Simulation summary

crystal; space group; case; method; remark; result; experiment
erbium hafnium nitride ErHf3N4; Pm-3m, no. 221; neutral vacancy on the N sublattice (V_N); r²SCAN; 4f moments left out; M_tot(with vacancy) − M_tot(pristine) 0.00 Bohr magnetons; -
YCoBN; P4/nmm; -; r²SCAN; -; magnetic moment per atom 0.00 μB per atom; -
ZnAl intermetallic; R-3m, no. 166; -; r²SCAN; -; formation energy 0.02 eV/atom; -
Ac3Mg2Au3In; Amm2; -; r²SCAN; -; "shear modulus of elasticity 22 GPa; elastic modulus 59 GPa"; -
Ca8In3 intermetallic; P-1, no. 2; -; r2SCAN+rVV10; -; "density 3.05 g/cm³; formation energy with respect to competing phases -12 meV atom⁻¹; cohesive energy (E_coh) 2.75 eV/atom; N(EF) 0.32 per eV per atom"; -
Hf4PdCu; Cmmm; -; r²SCAN; -; incompressibility 135 GPa; -
LaLuTa2(PO4)4(SO4)2; P1; -; HSE; -; formation energy -2.50 eV/atom; -
Ag2Te2S; C2/m; (001) surface; r2SCAN+rVV10; -; surface energy per unit area 0.35 J/m²; -
chalcopyrite silver aluminum selenide; I-42d, no. 122; -; HSE06+D3; -; "theoretical direct gap Eg^dir 2.44 eV; theoretical band gap including spin-orbit coupling 2.40 eV; density 5.14 g/cm³; formation energy with respect to competing phases -33 meV atom⁻¹"; band gap = 2.55 eV, band gap = 2.55 eV (chalcopyrite), density = 5.07 g/cm³ (chalcopyrite, X-ray)
Sc2BiSe; P-6m2; (20-21) surface; r²SCAN; -; surface energy per unit area 0.83 J/m²; -
Ga4 Sb2 Se1 Sn1; I-4, no. 82; -; r²SCAN; -; formation energy -0.23 eV/atom; -
zinc tin oxide Zn2Sn3O8; C2/m, no. 12; -; r²SCAN; -; "density 6.36 g/cm³; formation energy with respect to competing phases 84 meV atom⁻¹; cohesive energy (E_coh) 4.44 eV/atom"; -
ZnSnBi2 intermetallic; I-42d, no. 122; (110) slab; r²SCAN; -; workfunction 4.33 eV; -
vanadium molybdenum oxide VMo2O6; P4_2/mnm, no. 136; (211) slab; r2SCAN+rVV10; -; workfunction 4.98 eV; -
scandium zirconium nitride Sc3ZrN3; I-43m, no. 217; -; r²SCAN; -; magnetic moment per atom 0.00 μB per atom; -
aluminum molybdenum oxide Al2MoO6; P4_2/mnm, no. 136; element: O, face: (0 0 1); r2SCAN+U; -; surface V_O formation energy 3.85 eV; -
Ag8 Ba16 O32 Pr1 Sc7; I4/mmm, no. 139; -; r²SCAN; 4f moments left out; magnetic moment per atom 0.00 μB per atom; -
Ba1 Cs3 Cu4 O32 S8; P1, no. 1; -; r2SCAN+U; -; "density 3.72 g/cm³; formation energy with respect to competing phases 50 meV atom⁻¹"; -
Ca4RuO6; R-3c; -; r²SCAN; -; theoretical bandgap 0.52 eV; -
lanthanum magnesium palladium silicide LaMgPdSi2; I-4m2, no. 119; -; r²SCAN; -; magnetic moment per atom 0.00 μB per atom; -
KCaF3; Pm-3m; -; HSE; -; theoretical direct gap Eg^dir 8.53 eV; KCaF3 (Pnma): band gap = 10.86 eV
ScHf2N3; P-3m1; (10-12) surface; r²SCAN; -; r2SCAN E_ads(H2O, molecular) -0.69 eV; -
tantalum phosphide Ta54P; P4/mmm, no. 123; nonmagnetic calculation; r²SCAN; -; formation energy 0.00 eV/atom; -
barium strontium tantalum oxide Ba7SrTa32O88; P312, no. 149; -; HSE; -; theoretical bandgap 5.01 eV; -